According to DFT-PBE, tetragonal Ba2FeTaO6 (P4/mmm) (+1.5% biaxial strain in the (001) plane) (remark: not the ground state) has an atomic volume of 14 Å3/atom.

Measurements on GeO2 (P42/mnm) find a volume of 9.23 Å³/atom (diffraction). At the DFT-PBEsol level, β-quartz GeO2 (P6222) shows an atomic volume of 17 Å3/atom.

At the DFT-PBEsol level, cubic SnPb3Te4 (Pm-3m) shows a lowest zone-centre optic mode frequency (negative when imaginary) of 14.85 cm⁻¹.

According to DFT-PBEsol, monoclinic In3Ga2As2Sb3 (Cm) has an atomic volume of 29 Å3/atom.

According to DFT-PBE, Ca3NbCAs2 (P-6m2) has a volumetric mass density of 3.862 g/cm^3, an average distance from each atom to its closest neighbor of 2.650 Å, a lattice parameter a of 3.709 Å, a lattice parameter c of 13.54 Å and an average of the 3 shortest interatomic distances from the Nb site of 2.141 Å.

At the DFT-PBE level, tetragonal InTi2S4I (P4/mmm) shows a C33 of 62.35 GPa and a C44 of 7.67 GPa.

According to PBE+D3(BJ), tetragonal ordered Hg0.5Zn0.5S (P4/mmm) has a mean density of states in a window of roughly ±0.2 eV centred on EF of 0.265 states/eV per atom and an average vF of 6.537 10⁵ m/s.

At the DFT-HSE06 level, Zr4Co4BiSb3 (P-43m) shows a calculated direct gap Eg,dir of 1.472 eV.

At the optB86b-vdW level, monoclinic GaB2N2Sb (Cm) (on the lattice of AlB2N2Sb) (remark: doubtful) shows a mean density of states in a window of roughly ±0.2 eV centred on EF of 0.164 states/eV per atom.

According to PW91, monoclinic W3MoGe2Si6 (C2/m) (-3% biaxial strain in the (100) plane) has a mean density of states in a window of roughly ±0.4 eV centred on EF of 0.154 states/eV per atom.

At the AM05 level, ScHfCu2 (P4/mmm) (-0.5% uniaxial strain along [100]) shows a mean density of states in a window of roughly ±0.2 eV centred on EF of 1.119 states/eV per atom.

At the DFT-r2SCAN level, rhombohedral AuBO2 (R-3m) shows an average vF of 2.810 10⁵ m/s.